DFT results

- Ga2PAs (R-3m), (0001) surface, 13.0 Å film: DFT-r2SCAN electron work function 4.22 eV
- NaN3 (R-3m), neutral Na vacancy, 32-atom cell, N-rich: DFT (LDA) (remark: doubtful: it includes the strain energy of another functional's geometry) formation enthalpy 2.36 eV
- hexagonal Bi2Si3O9 (P63/m), bismuth-site ruthenium (Ru_Bi), 1 in 4: optPBE-vdW substitution energy 3.85 eV
- monoclinic Ag3BiTe4 (silver bismuth telluride) (C2/m), neutral silver-on-tellurium antisite defect (Ag_Te) (next to 5 Ag and 1 Bi), 24-atom cell: r2SCAN+SOC electronic DOS in a window of about ±0.4 eV centered on the Fermi energy 0.415 states/eV per atom
- Al6P4AsSb (Pm), neutral P vacancy (site 2 of 4), 48-atom cell: RS-DDH theoretical widest band gap in the vicinity of the Fermi level 0.694 eV, theoretical energy separation between the highest filled and lowest empty states 0.694 eV, total magnetization of the cell 1 μB, maximum site-projected spin moment 0.095 μB
- cubic La-Ni-Bi compound LaNiBi (F-43m): BLYP G_Hill 29.20 GPa, Young's modulus (Voigt–Reuss–Hill average) 75.34 GPa, elastic tensor component C11 126.9 GPa, elastic tensor component C12 26.23 GPa, elastic tensor component C44 19.95 GPa, Hill-averaged Poisson ratio 0.290
- monoclinic TlTe (thallium telluride) (C2/c), thallium-site bismuth (Bi_Tl), 1 in 16: MS-PBEl (remark: doubtful: it includes the strain energy of another functional's geometry) substitution energy 0.43 eV
- rhombohedral Y8As3Te4S (R-3m): LAK (remark: doubtful: it includes the strain energy of another functional's geometry) formation energy -1.61 eV per atom
- rhombohedral AlGa4PSb4 (R3m), gallium-site cadmium (Cd_Ga) (site 3 of 4), 1 in 12: PET-OMAD-S (machine-learned potential) substitution energy 0.72 eV
- monoclinic AlInAsSb (Cm): DFT-HSE06 theoretical widest band gap in the vicinity of the Fermi level 0.719 eV, theoretical energy separation between the highest filled and lowest empty states 0.719 eV
- orthorhombic LaSe2 (lanthanum selenide) (Immm): GW (G₀W₀@HSE06) theoretical energy band gap 2.30 eV; vs experimental value: LaSe2 (P21/c): band gap 1.06 eV (film, optical transmission)
- tetragonal Y2Sc2In2O (yttrium scandium indium oxide) (I4/mmm), scandium-site tungsten (W_Sc), 25% W: DFT-r2SCAN a 4.381 angstrom, c 15.88 angstrom, average distance from the dopant site to its 2 nearest neighbors 2.198 angstrom, lattice volume change on a per-atom basis -3.109 %
- orthorhombic Ba3O (barium oxide) (Cmme), (110) slab, 9.0 Å film: TM electronic DOS in a window of about ±0.2 eV centered on the Fermi energy 1.335 states/eV per atom
- Sn3Ge11Si2 (P3m1), Sb substituting for Ge (site 8 of 11), 1 in 33: DFT-r2SCAN a 4.137 angstrom, c 26.98 angstrom, average distance from the dopant site to its 4 nearest neighbors 2.672 angstrom, lattice volume change on a per-atom basis 1.488 %
- double perovskite IrCeSr2O6, (010) slab, 5.8 Å film: DFT-HSE06 theoretical energy band gap 1.64 eV; vs experimental value: bulk IrCeSr2O6 (P21/c): band gap 0.3 eV (activation fit to high-temperature resistivity)
- Ga6N5As (Cm), neutral Ga vacancy (site 5 of 6), 24-atom cell, from the pure elements: DFT-r2SCAN (remark: doubtful: a label or description may not fit the structure that was computed) formation enthalpy 2.80 eV
- monoclinic GaInNAs (Cm), (010) slab, 3.7 Å film: PET-OMAD-S (machine-learned potential) E_surf 0.29 J/m^2
- cubic Nb-Mo compound NbMo3 (Fm-3m), (110) slab, 6.7 Å film: DFT-r2SCAN mean nearest-neighbour distance 2.689 angstrom, separation of the film's two opposite outermost atomic planes 4.513 angstrom, closest atom–atom distance 2.664 angstrom
- monoclinic Ta5Nb3N12 (tantalum niobium nitride) (Pm): HISS (remark: doubtful: it includes the strain energy of another functional's geometry) mixing energy relative to Ta2N3 and Nb2N3 in the Pnma structure -4.015 meV atom⁻¹
- monoclinic HgAg2GeSTe3 (Cm): DFT-HSE06 theoretical widest band gap in the vicinity of the Fermi level 0.715 eV, theoretical energy separation between the highest filled and lowest empty states 0.715 eV
- Ti4VAl2C3 (R-3m), B substituting for C (next to 3 Ti and 3 V), 1 in 12: HSE12s electronic DOS in a window of about ±0.4 eV centered on the Fermi energy 0.276 states/eV per atom
- monoclinic V-Mo compound V6Mo (C2/m): DFT-PBEsol bulk modulus B 208 GPa
- rhombohedral ZrTa3C4 (zirconium tantalum carbide) (R-3m), neutral zirconium monovacancy (V_Zr), 32-atom cell: DFT-r2SCAN electronic DOS in a window of about ±0.4 eV centered on the Fermi energy 0.264 states/eV per atom
- rhombohedral Na4AgI5 (sodium silver iodide) (R-3m), (11-20) slab, 4.5 Å film: DFT-r2SCAN electron affinity (EA) 2.24 eV